Formula; Symmetry; Theory; Result; experiment
orthorhombic YFeO3; Pnma; DFT-PBE; "unit-cell parameter a 5.652 Å; lattice parameter b 7.645 Å; length of lattice vector c 5.287 Å"; a = 5.588, b = 7.595, c = 5.274 Å (diffraction, on the paper's own axes)
NaYbP2S6; P-1; vdW-DF3-opt2; "unit-cell parameter a 6.832 Å; lattice parameter b 7.076 Å; length of lattice vector c 9.050 Å; unit cell angle ∠(b, c) 87.88 degrees; β 87.33 degrees; lattice angle γ 89.10 degrees"; -
Nb2AlC MAX phase; -; DFT-PBE; "unit-cell parameter a 3.119 Å; length of lattice vector c 13.940 Å"; a = 3.1, c = 13.8 Å (MAX phase)
Ni3Ti-type HfPd3; -; r²SCAN-L; "unit-cell parameter a 5.656 Å; length of lattice vector c 9.278 Å"; a = 5.595, c = 9.192 Å (diffraction)
CoB; Pnma; MS2; "unit-cell parameter a 5.181 Å; lattice parameter b 3.025 Å; length of lattice vector c 3.887 Å"; a = 5.25, b = 3.042, c = 3.956 Å (powder X-ray diffraction, on the paper's own axes)
Cs5P5Se12; P-4; optB88-vdW; "unit-cell parameter a 13.887 Å; length of lattice vector c 7.574 Å"; a = 13.968, c = 7.546 Å (292 K, diffraction)
CaZnOS; P63mc; DFT (LDA); "unit-cell parameter a 3.685 Å; length of lattice vector c 11.068 Å"; a = 3.757 Å (hexagonal)
o-LiBH4; -; HSE06+D3; "unit-cell parameter a 6.794 Å; lattice parameter b 4.262 Å; length of lattice vector c 6.505 Å"; -